First-principles data

Compound  Symmetry  System  Functional  Result  observed
tetragonal SnMgSe2  P4mm, No. 99  at p = 3 GPa  PBE+D3(BJ)  mass per unit volume 5.449 g/cm3; mean distance to the closest neighbouring atom 2.679 Å; mean distance between the selenium site and the 4 closest atoms 2.747 Å  -
rhombohedral Al2PAs  R3m, No. 160  -  DFT (PBE)  mass per unit volume 2.995 g/cm3; mean distance to the closest neighbouring atom 2.410 Å; a-axis lattice constant 3.972 Å; c-axis lattice parameter 19.46 Å; mean distance between the aluminum site and the 4 closest atoms 2.433 Å  -
AgZr2  I4/mmm  -  DFT-LDA  mass per unit volume 8.026 g/cm3; mean distance to the closest neighbouring atom 2.959 Å; a-axis lattice constant 3.180 Å; c-axis lattice parameter 11.88 Å; mean distance between the silver site and the 12 closest atoms 3.033 Å  a = 3.246, c = 12.004 Å (X-ray powder diffraction)
tetragonal LaNi2Si2  I4/mmm, No. 139  -  DFT (PBE)  mass per unit volume 6.310 g/cm3; mean distance to the closest neighbouring atom 2.517 Å; a-axis lattice constant 4.121 Å; c-axis lattice parameter 9.683 Å; mean distance between the nickel site and the 4 closest atoms 2.352 Å  a = 4.112, c = 9.712 Å (polycrystal, Guinier powder X-ray diffraction)
trigonal Ba3SnTa2O9  P-3m1, No. 164  -  DFT (PBEsol)  mass per unit volume 7.490 g/cm3; mean distance to the closest neighbouring atom 2.183 Å; a-axis lattice constant 5.899 Å; c-axis lattice parameter 7.625 Å; mean distance between the tin site and the 6 closest atoms 2.368 Å  -
orthorhombic VWO5  Amm2, No. 38  -  DFT (PBE)  mass per unit volume 5.856 g/cm3; mean distance to the closest neighbouring atom 1.879 Å; a-axis lattice constant 3.744 Å; lattice constant b 3.777 Å; c-axis lattice parameter 12.62 Å; mean distance between the vanadium site and the 5 closest atoms 1.911 Å  -
rhombohedral B2Al5P2As5  R3m, No. 160  -  DFT (PBE)  mass per unit volume 3.502 g/cm3; mean distance to the closest neighbouring atom 2.285 Å; a-axis lattice constant 3.826 Å; c-axis lattice parameter 66.53 Å; mean distance between the boron site and the 4 closest atoms 2.250 Å  -
rhombohedral CuBiPI  R3m, No. 160  -  DFT (PBEsol)  mass per unit volume 7.144 g/cm3; mean distance to the closest neighbouring atom 2.696 Å; a-axis lattice constant 4.011 Å; c-axis lattice parameter 21.54 Å; mean distance between the copper site and the 6 closest atoms 2.618 Å  -